First-principles data

- rhombohedral ordered Ga0.5Al1.5O3 (R3): HSE06@PBE theoretical lowest direct bandgap 6.356 eV [lab value: Ga0.5Al1.5O3 (alloy, R-3c): band gap 7.88 eV (film, XPS energy-loss onset)]